| compound | symmetry | theory | volume per atom [A^3/atom] | expt. |
|---|---|---|---|---|
| Li2BeOF2 | R3m | r2SCAN | 7.5 | - |
| orthorhombic CdMnCl₄ | Fdd2 | r²SCAN+U | 23.8 | - |
| orthorhombic FeO(OH) | P2₁2₁2₁ | PBE | 14.0 | FeO(OH) (Cmc21): volume 9.31 Å³/atom (diffraction) |
| Ba2AuGe3 | Fmmm | r2SCAN | 27.9 | - |
| RbAg2PS4 | I-42m | HSEsol | 22.6 | - |
| Pb2ThO4 | P4/nmm | r²SCAN+rVV10 | 17.6 | - |
| Cs3CuNiO5 | C2/m | r2SCAN | 23.5 | - |
| Sr2MgWO6 | I4/m | HSE06 | 12.3 | - |